Simulation summary

| crystal | symmetry | system | method | remark | result | expt. |
|---|---|---|---|---|---|---|
| Li$_2$RaSnSe$_4$ | I$\bar{4}$2m | - | r²SCAN | - | lattice constant a 7.193 Å; c 8.778 Å; calculated density 4.933 g/cm^3; mean nearest-neighbor separation 2.678 Å; average bond length from Li to its 4 closest atoms 2.684 Å | - |
| kesterite Ag2ZnGeS4 | I-4 | - | r²SCAN | - | calculated E$_g$ 1.45 eV | Ag2ZnGeS4 (tetragonal, I-42m): band gap = 2.5 eV |
| Ag$_4$SrAs$_2$ | R$\bar{3}$m | - | r²SCAN | - | ΔE$_f$ -0.39 eV atom⁻¹ | - |
| Mg$_2$Sc$_2$Cu | I4/mmm | -1.5% [100] uniaxial strain | r²SCAN | - | lowest optical-branch frequency at the BZ center (negative for an imaginary mode) 125.6 cm⁻¹ | - |
| TlInZnSiTe$_4$ | I222 | - | GGA-PBEsol | doubtful: differences from other cells or methods may come from unequal k-meshes, smearings or other settings | maximum zone-centre vibrational frequency of the computational cell 331.0 cm⁻¹ | - |
| Li$_2$CdSiSe$_2$STe | Cm | - | r²SCAN | - | CBM effective mass 0.22 m_e | - |
| H$_3$BOF$_4$ | P$\bar{1}$ | at a pressure of 6 GPa | r²SCAN+D3(BJ) | without LO-TO splitting | ω$_{max}$(Γ) 3305 cm⁻¹ | - |
| InAl$_2$P$_3$ | I$\bar{4}$m2 | - | r²SCAN | - | lowest optical-branch frequency at the BZ center (negative for an imaginary mode) 91.96 cm⁻¹; average lattice thermal conductivity at room temperature 34.92 W/(m K); basal-plane (⊥ c) lattice thermal conductivity at room temperature 40.91 W/(m K); κ$_l$,avg (300 K, no isotope scattering) 35.00 W/(m K) | - |
| rhombohedral ScCuO$_2$ | - | - | PET-OMAD-S (machine-learned potential) | - | incompressibility 143 GPa | - |
| HfTiTe4 | P2/m | - | HSE06+D3(BJ) | without LO-TO splitting | ω$_{max}$(Γ) 274 cm⁻¹ | - |
| BaAg$_2$Ga$_2$ | I4/mmm | - | PBEsol+D3(BJ) | - | calculated E$_g$ 0.00 eV | - |
| Ga3AlPAs3 | Pmm2 | +3% biaxial strain in the (001) plane | r²SCAN | - | lattice constant a 4.093 Å; cell length b 4.094 Å; c 10.92 Å; calculated density 4.466 g/cm^3; mean nearest-neighbor separation 2.452 Å; shortest bond length from Ga to its first coordination sphere 2.427 Å | - |
| Ba$_2$AuAl$_2$ | R$\bar{3}$m | - | HSE | - | ΔE$_f$ -0.42 eV atom⁻¹ | - |
| GaAs | P42/mnm | - | HSE | - | V/N 24.2 Å3/atom | GaAs (F-43m): volume = 22.59 Å³/atom (diffraction) |
| Mo$_3$B$_4$ | Immm | - | GGA-PBEsol | - | DOS near E$_F$ (about ±0.2 eV) 0.434 states/eV per atom | - |
| Al3PAsSb | P3m1 | - | HSE | - | calculated E$_g$ 1.12 eV | - |